Calculated properties

crystal & symmetry & method & result & experiment \\
\hline
Heusler Co$_2$TiSi & - & PBE0 & net magnetic moment 0.50 μB per atom & saturation moment per atom 0.49 μB (L2_1 Heusler, 5 K, SQUID magnetometry) \\
dipotassium telluride & Fm$\bar{3}$m & SCAN & computed band gap 2.55 eV & - \\